Calculated properties

tetragonal SnIn7Ba2 (space group P-4m2, No. 115), -0.5% [110] uniaxial strain by BLYP (remark: doubtful) → density of states N(E) averaged over approximately E_F ± 0.2 eV 0.292 states/eV per atom
Nb3W6Mo2 (space group C2/m) by PET-OMat-S (machine-learned potential) → lowest zone-centre optic mode frequency (negative when imaginary) 59.73 1/cm
orthorhombic InScYN3 (space group Imm2, No. 44), +1.5% [001] uniaxial strain by PBEsol → hole effective mass m_h* harmonically averaged over directions 0.522 m_e, elastic strain energy 2.338 meV per atom, axial stress under uniaxial loading (tensile positive) 4.029 GPa
hexagonal GaPdSc (space group P63/mmc, No. 194) by r2SCAN → transverse elastic wave velocity in the polycrystal 2.666 km s⁻¹, Debye temperature from elastic constants 344.5 K
C28H16N2 (space group C2/c) by vdW-DF2 → cell volume per atom 10.5 Å^3/atom [measured: volume = 10.38 Å³/atom (190 K, diffraction)]
tetragonal InCd2AuS4 (space group I-42m, No. 121) by PBEsol (remark: doubtful: the gap is so narrow that the bands may be crossed or inverted) → computed direct band gap 0.030 eV
Sc7V2Te2 (space group Imm2) by PET-OMat-S (machine-learned potential) → arithmetic mean of the Voigt and Reuss shear moduli 28.89 GPa, Hill-averaged Young's modulus 75.02 GPa, ν (Hill average) 0.298, polycrystalline longitudinal sound velocity 4.763 km s⁻¹, transverse elastic wave velocity in the polycrystal 2.553 km s⁻¹, Debye temperature from elastic constants 299.0 K
Sb2SeS2, sheet by HSE06@PBE → computed direct band gap 1.809 eV
C13H9BrN2O2S (space group P21/c) by HSE06+D3 → m_e* 6.81 m_e
CS2 (space group P42/mnm), +2.25% biaxial strain in the (001) plane by vdW-DF → lowest zone-centre optic mode frequency (negative when imaginary) 64.31 1/cm
orthorhombic W3TaSe8 (space group Pmm2, No. 25) by rev-vdW-DF2 → density of states N(E) averaged over approximately E_F ± 0.4 eV 0.312 states/eV per atom
cubic CuInSb (space group F-43m, No. 216) by PBEsol → ΔE_f 0.02 eV atom⁻¹
Ta5Zn3 (space group I4/mcm) by PET-MAD-S 1.6 (machine-learned potential) → bulk modulus B_0 166 GPa
hexagonal Co7Ru (space group P-6m2, No. 187) by HISS → density of states N(E) averaged over approximately E_F ± 0.2 eV 0.203 states/eV per atom, spin polarization around the Fermi energy -17.55 %, maximum site-projected spin moment 2.138 μ_B
tetragonal Ti4CaBa3O10 (space group I4/mmm, No. 139), in the unit cell of Ba3EuTi4O10 by r2SCAN (remark: doubtful: the cells may be in different spin or electronic states, so their differences needn't come from the stated change) → bulk modulus B_0 129 GPa
tetragonal FeGeOS (space group P4/nmm, No. 129) by HSE06 → net spin moment 1.00 μ_B/atom